Cs2NaAsO4 (P21/m): calculated and measured properties

Volume: experiment: 19.27 Å³/atom (diffraction) | calculated: DFT-PBE 20.33 Å³/atom; DFT-r2SCAN 19.29 Å³/atom